Simulation summary

Cu2FeO2F (P-3m1); r2SCAN; net spin moment 0.82 μ_B/atom
NaCl-type tin monoselenide; revPBE; computed band gap 0.00 eV [experiment: SnSe (B29, Pnma): band gap = 0.88 eV]
Al2 Ga1 In3 N6 (Cm), +2% biaxial strain in the (100) plane; PBE; electron effective mass m* 0.11 m_0
As2 B8 P3 Sb3 (P3m1); PET-MAD-S 1.6 (machine-learned potential) (remark: without LO-TO splitting); highest optical phonon frequency at Γ 776 cm^-1
ordered V$_5$Ge$_{1.5}$Si$_{1.5}$ (P-62m); AM05; DOS within ~0.4 eV of E$_F$ 0.836 states/eV per atom
B2 N1 P1 (Amm2); rVV10; computed band gap 1.11 eV
Ta2CoCu (Amm2); PBEsol; mass density 14.03 g cm⁻³; average nearest-neighbor distance 2.523 Å; length of lattice vector a 3.942 Å; lattice constant b 3.012 Å; cell length c 9.658 Å; mean bond length between the Ta site and its 7 nearest neighbours 2.612 Å
ordered MgS$_{0.5}$Se$_{0.5}$ (R3m); r2SCAN; harmonic mean of the directional hole effective masses 0.713 m_0
zinc-blende GaP (F-43m); PBE; cell volume per atom 21.3 Å³ per atom [experiment: volume = 20.24 Å³/atom (diffraction)]
Cd3HgSe2Te2 (Pmm2); SCAN; harmonic mean of the directional hole effective masses 0.105 m_0
Ir1 Si1 Ta1 (Pnma); LDA; DOS within ~0.4 eV of E$_F$ 0.324 states/eV per atom
cubic perovskite PTO; r2SCAN; length of lattice vector a 3.940 Å; mass density 8.230 g cm⁻³; average nearest-neighbor distance 2.133 Å [experiment: a = 3.961 Å (cubic perovskite); PbTiO3 (P4mm): density = 7.9 g/cm³ (single crystal)]
Cd1 Cu1 Mg2 (Fm-3m); SevenNet-0 (machine-learned potential); cell volume per atom 18.3 Å³ per atom
mercuric sulfide (P6$_3$mc), +0.75% biaxial strain in the (0001) plane; Stillinger-Weber (force field); lowest zone-centre optic mode frequency (negative when imaginary) 38.11 cm^-1
KCuH2O2 (Amm2), at 6 GPa; PBE (remark: doubtful); DOS within ~0.2 eV of E$_F$ 0.086 states/eV per atom
YGe2SbTe5 (P3m1), P3m1 order with 10% unlike pairs; PBEsol; DOS within ~0.4 eV of E$_F$ 0.514 states/eV per atom
Al6 Au5 Pd1 (C2/m); vdW-DF; DOS within ~0.4 eV of E$_F$ 0.283 states/eV per atom
Re1 S6 Se2 Sn3 (P3m1); PET-OMat-S (machine-learned potential) (remark: doubtful: it includes the strain energy of another functional's geometry); heat of formation -0.07 eV/atom
WSiC2 (P3m1); PBEsol; lowest zone-centre optic mode frequency (negative when imaginary) 146.6 cm^-1
stibnite (antimony sulfide), on the lattice of Sb2Se3; PBE+D3(BJ); average nearest-neighbor distance 2.527 Å; avg. 1NN shell distance (S site) 2.605 Å
In3AlN4 (Pm), -0.75% uniaxial strain along [010]; PBE; largest In–ligand distance in the first coordination shell 2.240 Å; average strain perpendicular to the loading direction 0.206 %
MnCoF4 (Cmmm), +0.8% uniaxial strain along [100]; MACE-MPA-0 (machine-learned potential); cell volume per atom 13.4 Å³ per atom
Co1 Mn1 Y1 (Imma), +2% biaxial strain in the (001) plane, other dimensions held; PBEsol; DOS within ~0.2 eV of E$_F$ 1.081 states/eV per atom; spin polarisation near the Fermi level -5.81 %; highest spin moment of any atom 2.351 Bohr magnetons; ΔE vs. the undeformed cell 9.005 meV per atom; average in-plane stress (tensile positive) 4.437 GPa
Cu1 O6 Sn5, two-dimensional structure; PBE+D3(BJ)+U (remark: doubtful); workfunction 5.19 eV
LaGa2 (P6/mmm), -1.5% biaxial strain in the (0001) plane; PBEsol (remark: without LO-TO splitting); highest optical phonon frequency at Γ 264 cm^-1
B2 Co1 Pt1 (I-4m2), +1.5% biaxial strain in the (001) plane; PBE; computed band gap 0.00 eV
ordered GaP$_{0.25}$As$_{0.5}$Sb$_{0.25}$ (I-42m); GFN1-xTB (tight binding) (remark: without LO-TO splitting); highest optical phonon frequency at Γ 301 cm^-1
α-titanium, +1.5% biaxial strain in the (0001) plane, other dimensions held; GFN1-xTB (tight binding) (remark: without LO-TO splitting); highest optical phonon frequency at Γ 298 cm^-1
Hf1 O8 Si2 Ta1 (C2/m); r2SCAN+D3(BJ); cell volume per atom 12.2 Å³ per atom
Zn2N (R-3m); optB88-vdW; heat of formation 0.28 eV/atom
LiNbO3-type ZnGeO3 (R3c), -1% biaxial strain in the (0001) plane; PBE+D3; harmonic mean of the directional hole effective masses 2.363 m_0; ΔE vs. the undeformed cell 2.724 meV per atom; average in-plane stress (tensile positive) -4.429 GPa
Ag1 Mg1 P1 (P-62m); LDA (remark: without LO-TO splitting); highest optical phonon frequency at Γ 316 cm^-1